1. ordered Ga₀.₅Al₁.₅O₃ in Cm: PBEsol+D3 calculated largest spacing between adjacent energy levels near the Fermi level 3.475 eV, calculated occupied-unoccupied gap 3.475 eV; vs measured: Ga0.5Al1.5O3 (alloy, R-3c): band gap 7.88 eV (film, XPS energy-loss onset)
2. ScIn₃O₆ in R32: MACE-MPA-0 (machine-learned potential) C44 63.14 GPa, frequency of the highest optical mode at Γ in the computed cell 604.4 cm^-1, Hill-averaged Poisson ratio 0.319, speed of sound (longitudinal, polycrystalline) 6.248 km s⁻¹, isotropic aggregate V_S 3.222 km s⁻¹, elastic-constant Debye temperature T_D 457.4 K
3. FeCoNi in Imm2, (100) face, 5.0 Å thick layer: PET-OMat-S (machine-learned potential) surface energy per unit area 2.38 J m⁻²
4. CoFe in Imma, (010) face, 5.9 Å thick layer: PBEsol ⟨d_NN⟩ 2.385 Å, slab thickness d between the centres of the outermost atoms 3.953 Å, min. internuclear distance 2.357 Å
5. C54 TiGe₂, (100) face, 6.2 Å thick layer: rev-vdW-DF2 (remark: doubtful: it includes the strain energy of another functional's geometry) surface energy per unit area 1.78 J m⁻²
6. tetragonal GeO₂, (001) face, 8.7 Å thick layer: r2SCAN valence band maximum below the vacuum level 7.34 eV
7. ordered Mg₀.₂₅Hg₀.₂₅Zn₀.₅S in P3m1: PBEsol lattice parameter a 3.914 Å, cell length c 12.98 Å
8. GeSiO4 in P-421m, (100) surface, 6.5 Å film: LDA valence band maximum below the vacuum level 8.57 eV